Formula & Functional & Remark & top zone-centre optical mode [cm^-1] & expt. \\
\hline
NaCl-type lithium iodide & optB88-vdW & without LO-TO splitting & 136 & LiI (Fm-3m): highest zone-centre phonon = 144 cm⁻¹ (film, far-infrared transmission) \\